Simulation summary

formula	symmetry	case	experiment	functional	remark	result
YGe$_{2}$	No. 12	-	-	LDA	-	average volume per atom 20.8 A^3/atom
C$_{6}$H$_{4}$F$_{4}$Br$_{2}$N$_{2}$	No. 2	-	-	HSE06+D3	-	lattice constant a 6.111 Å; b-axis length 5.994 Å; cell parameter along the c axis 7.565 Å; ρ 2.257 g cm⁻³; mean nearest-neighbour (NN) spacing 1.291 Å
CrCu7	Fm-3m	-	-	MVS	-	magnetic moment per atom 0.53 μB per atom
Pt$_{3}$Al$_{3}$Ti$_{2}$	No. 166	-	-	r2SCAN	-	modulus of rigidity (Hill average) 80.57 GPa; Hill Young's modulus E$_{H}$ 208.2 GPa; C11 304.2 GPa; C12 108.2 GPa; C13 100.8 GPa; C33 277.2 GPa
Al$_{2}$NiRu	No. 123	-	-	PBEsol	-	elastic Debye temperature θ$_{D}$ 558.7 K
CoMoV$_{3}$Ti$_{3}$	No. 148	-	-	HSE06	-	electronic density of states near the Fermi level (within about 0.4 eV) 0.753 states/eV per atom
Pb2Hg2ZnSe5	I-4m2	on the lattice of Cd2Hg2ZnSe5	-	PBEsol	doubtful	average electron effective mass 0.43 m_e
Cu2SiSe4	I-42m	-	-	r2SCAN	-	ΔH$_{f}$ -0.29 eV atom⁻¹
Hf2Co6B	Fm-3m	-	-	LDA	doubtful: it includes the strain energy of another functional's geometry	ΔH$_{f}$ -0.50 eV atom⁻¹
IrGa	Pnma	-	IrGa (Pm-3m): volume = 13.55 Å³/atom (diffraction)	SOGGA	doubtful: it relaxed to a cell whose proportions differ from the given one's by over 8%	average volume per atom 14.5 A^3/atom
high-temperature barium metasilicate	-	pressure: 1.5 GPa	-	CHGNet 0.3.0 (machine-learned potential)	-	average volume per atom 16.4 A^3/atom
BiHfLaO$_{6}$	No. 149	-	-	PBEsol	-	modulus of rigidity (Hill average) 48.57 GPa; Hill Young's modulus E$_{H}$ 129.0 GPa; C11 225.3 GPa; C12 120.5 GPa; C13 90.06 GPa
Al$_{8}$Pt$_{2}$Rh$_{3}$Ir$_{3}$	No. 12	-	-	HSE06	-	electronic density of states near the Fermi level (within about 0.4 eV) 0.204 states/eV per atom
tantalum disulfide	No. 14	-	TaS2 (phase not stated): formation enthalpy = -354 kJ/mol (298.15 K)	HSE06	doubtful: it includes the strain energy of another functional's geometry	ΔH$_{f}$ -1.03 eV atom⁻¹
KGeVCl$_{6}$	No. 5	uudd state	-	r2SCAN	doubtful	E − E(FM start) 72.46 meV per V atom
C$_{20}$H$_{16}$Br$_{2}$	No. 2	-	volume = 10.60 Å³/atom (133 K, diffraction)	rVV10	-	average volume per atom 10.2 A^3/atom